Calculated properties

We ran DFT-PBEsol on a (1 0 0)-oriented Ru$_{5}$Ir$_{4}$ surface (#139) (d$_{slab}$ = 12.1 Å) and found that its surface energy is 3.45 J/m².
When a (11$\bar{2}$0)-oriented SrY$_{2}$S$_{3}$ surface (#164) (d$_{slab}$ = 4.0 Å) is calculated with DFT-PBEsol, the work function is 2.41 eV.
When a germanium-on-silicon substitution ($\mathrm{Ge_{Si}}$) in Nb$_{2}$Cr$_{3}$Si (#194) (substitution level 1/6) is calculated with DFT-r2SCAN, the density of states within about 0.4 eV of the Fermi level is 0.517 states/eV per atom.
In experiments on CuGeO3 (Pmma), the band gap is 3.5 eV (orthorhombic chain germanate, optical absorption). We ran GW (G0W0@HSE06) on orthorhombic CuGeO3 (Pmma) (remark: not the ground state) and found that its calculated widest gap near the Fermi level is 4.268 eV and its calculated gap between filled and empty levels is 4.268 eV.
When a neutral missing sulfur atom ($\mathrm{v_{S}}$) (site 1 of 3) in Ba$_{2}$Sn$_{3}$S$_{8}$ (#12) (calculated in a cell of 26 atoms) is calculated with DFT-HSE06, the mean outward shift of the defect site's first shell of neighbours is 0.132 Å and the largest shift of a host atom is 0.426 Å.
When BaNi$_{2}$Si (#166) is calculated with N12, the density of states within about 0.2 eV of the Fermi level is 0.815 states/eV per atom and the mean Fermi velocity is 3.872 10⁵ m/s.
When a (1 1 0)-oriented WIr$_{2}$Al surface (#123) (d$_{slab}$ = 4.0 Å) is calculated with HSE12s+SOC (remark: doubtful: it includes the strain energy of another functional's geometry), the surface energy is 3.11 J/m².
When a (1 0 1)-oriented Nb$_{5}$VW$_{4}$ surface (#123) (d$_{slab}$ = 12.5 Å) is calculated with r2SCAN+rVV10, the density of states within about 0.2 eV of the Fermi level is 0.937 states/eV per atom.